[LDA] hcp Mn [P63/mmc], at 10 GPa, started as hcp: average volume per atom = 9.8 Å3/atom [lab value: Mn (I-43m) at ambient pressure: volume = 12.21 Å³/atom (298 K, diffraction)]
[r2SCAN] URe2 [Cmcm], +1% biaxial strain in the (001) plane: average volume per atom = 18.0 Å3/atom [lab value: unstrained URe2 (Cmcm): volume = 18.12 Å³/atom (diffraction)]
[PBEsol+D3(BJ)] anorpiment (As₂S₃) [P-1, no. 2], at p = 1 GPa (remark: doubtful: it relaxed to a cell whose proportions differ from the given one's by over 8%): average volume per atom = 20.5 Å3/atom [lab value: As2S3 (P-1) at ambient pressure: volume = 24.42 Å³/atom (diffraction)]
[HSE06] GdAu₂Si₂ [P4/nmm, no. 129]: average volume per atom = 18.8 Å3/atom [lab value: GdAu2Si2 (I4/mmm): volume = 18.30 Å³/atom (diffraction)]
[HSE06] Zr2Pt2GaBi [I-42d], +2% biaxial strain in the (110) plane: average volume per atom = 21.6 Å3/atom
[PBEsol] Cd₄GeSiO₈ [P2/m, no. 10]: average volume per atom = 11.2 Å3/atom
[MACE-MPA-0 (machine-learned potential)] YPtSiGe [Cm, no. 8]: average volume per atom = 19.3 Å3/atom
[TM] Ta₂FeSi₂ [P4/mbm, no. 127]: average volume per atom = 14.0 Å3/atom
[HSE06] ordered Sr₀.₂₅Ca₀.₇₅S [Cmmm, no. 65]: average volume per atom = 24.3 Å3/atom
[rVV10] TaNbSe [Imma, no. 74]: average volume per atom = 19.8 Å3/atom
[SCAN] SrScS₂ [R-3m, no. 166]: average volume per atom = 21.8 Å3/atom
[SevenNet-0 (machine-learned potential)] Ti₂CoPtSi₂ [R3m, no. 160] (remark: doubtful: it relaxed to a cell whose proportions differ from the given one's by over 8%): average volume per atom = 15.7 Å3/atom